Calculated properties

ordered Ta0.25Nb0.75Co2 [R3m], +2% (0001) biaxial strain by DFT-PBE -> atomic volume 13.0 Å³ per atom
ordered MoSe0.75Te1.25 [Pm], under 8 GPa pressure by r2SCAN+D3(BJ) (remark: doubtful: the average over energy may be far from the value at the Fermi level itself, and can even change the other way) -> N(E) within ~0.4 eV of EF 0.297 states/eV per atom
TaV2NbSi4 [Pmmm], under 8 GPa pressure by DFT-PBEsol -> calculated band gap 0.00 eV
Cu2CoSnSe4 [Fmm2], +0.75% shear strain between [100] and [010] by DFT (LDA) -> average nearest-neighbor distance 2.329 Å, shortest Cu–neighbor distance in the first coordination shell 2.351 Å, first-shell Cu bond distance (max.) 2.354 Å
wurtzite BeTe, -0.75% (0001) biaxial strain by DFT-PBEsol (remark: without LO-TO splitting) -> highest phonon wavenumber at q = 0 (without LO–TO splitting) 514 cm⁻¹ [expt.: BeTe (F-43m): highest zone-centre phonon 461 cm⁻¹ (film, Raman scattering)]
W3MoGeSi7 [Amm2], -1.5% (010) biaxial strain by DFT (r2SCAN) -> lattice parameter a 3.176 Å, b-axis length 6.506 Å, cell parameter along the c axis 15.47 Å, crystal density 9.526 g cm⁻³, average nearest-neighbor distance 2.556 Å, shortest Ge–neighbor distance in the first coordination shell 2.583 Å
Al2B2N3P [Pmm2], under 2 GPa pressure by rev-vdW-DF2 -> lattice parameter a 2.997 Å, b-axis length 5.946 Å, cell parameter along the c axis 5.343 Å, crystal density 2.591 g cm⁻³, average nearest-neighbor distance 1.603 Å
VFeB [P-62m] by DFT-PBEsol (remark: doubtful) -> net magnetic moment μ 0.11 μ_B/atom
Zn2GaAl3O8 [Cm], uniaxial strain ∥ [010]: +2% by DFT-PBEsol -> first-shell Zn bond distance (max.) 1.960 Å, average strain perpendicular to the loading direction -0.714 %
CaBaHfZrO6 [Pm], uniaxial strain ∥ [100]: +1% by DFT (r2SCAN) (remark: doubtful) -> hole conductivity effective mass (directional harmonic mean) 2.086 m_e
hexagonal NiSe by SCAN -> N(E) within ~0.2 eV of EF 0.632 states/eV per atom
K4ZnP2 [R-3m], +3% shear, axes [0001] and [1-100] by SCAN -> conduction-band effective mass 0.29 m_e
HfZr2SnO8 [P-4m2] by DFT-PBE (remark: doubtful: it includes the strain energy of another functional's geometry) -> ΔEf -2.92 eV/atom
cubic K2ReBr6, +2% (111) biaxial strain by DFT-PBE (remark: not the ground state) -> net magnetic moment μ 0.33 μ_B/atom
alpha-MoB2 by DFT (r2SCAN) -> elastic stiffness c13 235.2 GPa, elastic stiffness c33 397.1 GPa, elastic stiffness c44 152.5 GPa, Poisson's ratio (Voigt–Reuss–Hill average) 0.271, polycrystalline longitudinal elastic wave velocity vl 8.523 km/s, transverse acoustic velocity vT in polycrystalline form 4.779 km/s
NaInF4 [R-3m] by DFT-PBEsol -> elastic stiffness c33 81.54 GPa, elastic stiffness c44 31.91 GPa, Poisson's ratio (Voigt–Reuss–Hill average) 0.317, polycrystalline longitudinal elastic wave velocity vl 4.611 km/s, transverse acoustic velocity vT in polycrystalline form 2.386 km/s, Debye temperature ΘD from the average sound velocity 340.1 K
CaCuOTe [Cmcm] by DFT-PBE -> crystal density 5.496 g cm⁻³, average nearest-neighbor distance 2.290 Å, lattice parameter a 3.491 Å, b-axis length 14.62 Å, cell parameter along the c axis 5.855 Å, mean Te-site bond distance (CN = 2) 2.531 Å
YGaAlN3 [Cm], +1.5% uniaxial strain along [100] by mBJ -> calculated direct gap Eg,dir 3.565 eV
NiCo2TiAl2 [P-4m2] by DFT-PBEsol -> N(E) within ~0.4 eV of EF 0.937 states/eV per atom
MnBi2Se2Te2, isolated sheet by vdW-DF2 -> conduction-band effective mass 0.11 m_e
Zr2HfNb2N5 [R3m] by PET-OMAD-S (machine-learned potential) -> lowest optical phonon frequency at Γ (imaginary shown as negative) 94.39 cm⁻¹
RuCu3 [C2/m], on the lattice of CoCu3 by DFT-PBEsol -> average nearest-neighbor distance 2.456 Å, mean Ru-site bond distance (CN = 12) 2.510 Å
SrGa2As2 [P2_1/c] by DFT-PBEsol -> mean Sr-site bond distance (CN = 8) 3.246 Å
KNbSe3 [R3m] by DFT-PBEsol -> ΔEf -0.74 eV/atom
Hg2PI [P3m1] by DFT (LDA) -> ΔEf -0.21 eV/atom
ZrS [P4/nmm], -2.25% (001) biaxial strain by rev-vdW-DF2 -> atomic volume 17.6 Å³ per atom [expt.: unstrained ZrS (P4/nmm): volume 19.88 Å³/atom (diffraction)]
Li2Fe2PAs [P4mm], magnetic moments reversed on every other (001) plane by LAK (remark: doubtful: it includes the strain energy of another functional's geometry) -> total energy with respect to the ferromagnetically initialised solution 3.49 meV per Fe atom
rhombohedral Sb2Se3 by DFT (LDA) -> atomic volume 25.5 Å³ per atom [expt.: Sb2Se3 (Pnma): volume 26.92 Å³/atom (diffraction)]
HfSTe, isolated sheet, biaxial strain ε∥ = +0.5% by DFT-PBEsol (remark: doubtful) -> electron work function 4.77 eV
Co3InN [Pm-3m] by DFT-PBE -> atomic volume 11.4 Å³ per atom
LiH [Fm-3m] by PET-MAD-S 1.6 (machine-learned potential) -> polycrystalline longitudinal elastic wave velocity vl 10.62 km/s, transverse acoustic velocity vT in polycrystalline form 7.144 km/s, Debye temperature ΘD from the average sound velocity 1161 K [expt.: longitudinal speed of sound 10.67 km/s (polycrystal, 298 K, 6Li isotope, ultrasound), transverse speed of sound 6.83 km/s (polycrystal, 298 K, 7Li isotope, Voigt average of single-crystal constants, ultrasound), Debye temperature 936 K (0 to 298 K, calorimetric, average over temperature range)]
CoAl [P2_13], +4.5% (111) biaxial strain by PET-MAD-S 1.6 (machine-learned potential) -> atomic volume 12.5 Å³ per atom